Simulation summary

PET-OMat-S (machine-learned potential) run on ordered SnS0.125Te0.875 (space group Pmmm) finished: mean atomic volume = 31.9 Å3/atom
GGA-PBEsol run on Ir2Co (space group P-3m1), biaxially strained by +2% in the (0001) plane finished: net magnetic moment μ = 0.55 μB per atom
PW91 run on ordered Ba0.5Sr0.5HfO3 (space group P4/mmm) finished: conduction-band effective mass = 0.47 m_0
GGA-PBEsol run on Gd2NClI2 (space group P-4m2) finished: formation energy from the elements = -1.24 eV atom⁻¹
revPBE run on GaAuMo2 (space group P4/mmm) finished: theoretical VBM–CBM gap = 0.00 eV
LDA run on Al5NbTi2 (space group Pmm2), -3% biaxial strain parallel to (100), zero out-of-plane strain finished: density of states within about 0.2 eV of the Fermi energy = 0.465 states/eV per atom
GGA-PBE run on Mg2Cl3Br (space group P-6m2) (remark: doubtful) finished: hole effective mass (harmonic mean over directions) = 3.277 m_0
LDA run on Ruddlesden–Popper Sn2Ba3O7 (remark: doubtful) finished: hole effective mass (harmonic mean over directions) = 1.394 m_0
PBE+D3(BJ) run on HfSeTe (space group P3m1), at a pressure of 2 GPa finished: mean atomic volume = 25.1 Å3/atom
PET-MAD-S 1.6 (machine-learned potential) run on MoZrCN (space group R3m) (remark: without LO-TO splitting) finished: highest phonon wavenumber at q = 0 (without LO–TO splitting) = 618 cm^-1
MACE-MPA-0 (machine-learned potential) run on AgCuCoSn (space group F-43m) finished: mean atomic volume = 15.4 Å3/atom
GGA-PBEsol run on cubic perovskite PbCsBr3 finished: mean atomic volume = 40.6 Å3/atom [observed: volume 40.45 Å³/atom (diffraction)]
GGA-PBEsol run on NbS2, sheet, on the lattice of HfS2 finished: theoretical VBM–CBM gap = 0.00 eV
GGA-PBE run on AlGa2PAs2 (space group I-4m2) finished: conduction-band effective mass = 0.09 m_0
GGA-PBEsol run on V2GeO2, sheet finished: mean nearest-neighbour distance = 1.917 angstrom, thickness d from the bottommost to the topmost atom = 6.020 angstrom, a-axis lattice constant = 2.990 angstrom, average Ge-site bond length (4 nearest neighbors) = 2.575 angstrom
PBE+D3(BJ) run on In2Ga6Se5S3 (space group P3m1), at 1 GPa finished: relative change in volume ΔV/V_0 = -2.996 %
GGA-PBEsol run on Ba3SrTe4 (space group Pm-3m) finished: a-axis lattice constant = 6.869 angstrom, crystallographic density D_x = 5.175 g cm⁻³, mean nearest-neighbour distance = 3.434 angstrom, minimum distance from Ba to its nearest neighbors = 3.434 angstrom, maximum distance from Ba to its first-shell neighbors = 3.434 angstrom
HSE run on Al3Sc2BN6 (space group P3m1) finished: theoretical lowest direct band-gap energy E_dir = 3.438 eV
GGA-PBEsol run on TiGeSi (space group C2/c), biaxially strained by +0.8% in the (001) plane finished: a-axis lattice constant = 4.921 angstrom, length of lattice vector b = 8.433 angstrom, cell length c = 4.954 angstrom, crystallographic density D_x = 5.529 g cm⁻³, mean nearest-neighbour distance = 2.567 angstrom, minimum distance from Si to its nearest neighbors = 2.561 angstrom
rev-vdW-DF2 run on Li8S (space group Immm) finished: theoretical VBM–CBM gap = 0.00 eV
GGA-PBEsol run on ordered In0.5Ga0.5P0.75As0.25 (space group Pmm2), +1% strain applied along the [100] axis finished: a-axis lattice constant = 4.060 angstrom, length of lattice vector b = 8.067 angstrom, cell length c = 5.713 angstrom, crystallographic density D_x = 4.765 g cm⁻³, mean nearest-neighbour distance = 2.431 angstrom, minimum distance from Ga to its nearest neighbors = 2.374 angstrom
PBE+D4 run on AlBN2 (space group Amm2) finished: theoretical lowest direct band-gap energy E_dir = 2.502 eV
MACE-MPA-0 (machine-learned potential) run on CuRb2SbCl6 (space group P-3m1) finished: formation energy from the elements = -1.32 eV atom⁻¹
HSE06+D3(BJ) run on Al2GaAs2Sb (space group P3m1) finished: theoretical VBM–CBM gap = 0.79 eV